Computed values

We ran r2SCAN on orthorhombic TaW (Pmm2, no. 25) and found that its electrical resistivity at 300 K is 70.2 μΩ·cm. We ran r2SCAN on tetragonal Ta3Pd2 (I4/mmm, no. 139) and found that its electrical resistivity at 300 K is 19.9 μΩ·cm. We ran PBEsol on orthorhombic Ca2PdZn2 (Immm, no. 71) and found that its electrical resistivity at 300 K is 19.3 μΩ·cm. We ran PBEsol on Y2AgSn (Amm2) and found that its electrical resistivity at 300 K is 52.6 μΩ·cm. When tetragonal MgZn4 (I4/m, no. 87) is calculated with PBEsol, the electrical resistivity at 300 K is 9.0 μΩ·cm. When rhombohedral Nb3Ta2Mo2 (R-3m, no. 166) is calculated with PBEsol, the electrical resistivity at 300 K is 12.9 μΩ·cm. When tetragonal SrCuIn2Ge (I4mm, no. 107) (in the unit cell of SrAuIn2Ge) is calculated with r2SCAN, the electrical resistivity at 300 K is 15.1 μΩ·cm. We ran PBEsol on CaLaAuZn (F-43m) and found that its electrical resistivity at 300 K is 32.8 μΩ·cm. When tetragonal V6Zn2C (I4/mmm, no. 139) is calculated with PBEsol (remark: doubtful), the electrical resistivity at 300 K is 76.2 μΩ·cm. We ran PBEsol on tetragonal Ti2Mo2Pt (I4/mmm, no. 139) and found that its electrical resistivity at 300 K is 21.0 μΩ·cm. We ran r2SCAN on cubic MgAuSb (F-43m, no. 216) and found that its electrical resistivity at 300 K is 28.2 μΩ·cm. When MgAu3 (I4/mmm) is calculated with PBEsol, the electrical resistivity at 300 K is 5.3 μΩ·cm. When cubic HfRuRhIn (F-43m, no. 216) is calculated with r2SCAN (remark: doubtful), the electrical resistivity at 300 K is 10.6 μΩ·cm. We ran PBEsol on tetragonal TaAu (P4/mmm, no. 123) (periodic 3/3 multilayer) and found that its electrical resistivity at 300 K is 24.8 μΩ·cm. When EuGe2-type barium silicide is calculated with PBEsol, the electrical resistivity at 300 K is 26.9 μΩ·cm. When rhombohedral SrMgZn2 (R3m, no. 160) is calculated with r2SCAN, the electrical resistivity at 300 K is 18.7 μΩ·cm. We ran PBEsol on tetragonal AgInSn (P4_2/mmc, no. 131) and found that its electrical resistivity at 300 K is 11.9 μΩ·cm. We ran r2SCAN on tetragonal Hf2Ru (P4/mmm, no. 123) and found that its electrical resistivity at 300 K is 32.1 μΩ·cm. When BaAlAuGa2 (Imm2) is calculated with PBEsol, the electrical resistivity at 300 K is 21.4 μΩ·cm. When Ti4GaGeN2 (P-6m2) is calculated with PBEsol, the electrical resistivity at 300 K is 21.9 μΩ·cm. When B2 RuAl (Pm-3m) is calculated with r2SCAN, the electrical resistivity at 300 K is 6.8 μΩ·cm. In experiments on it, the resistivity is 14.3 μΩ cm (polycrystal, 300 K, van der Pauw). When rhombohedral Nb3Mo3SnGe (R3, no. 146) is calculated with r2SCAN, the electrical resistivity at 300 K is 57.7 μΩ·cm. We ran PBEsol on ZrRu3B (Pm-3m) (on the lattice of TaRu3B) and found that its electrical resistivity at 300 K is 9.3 μΩ·cm. We ran r2SCAN on orthorhombic MgRuZn (Imma, no. 74) and found that its electrical resistivity at 300 K is 16.2 μΩ·cm.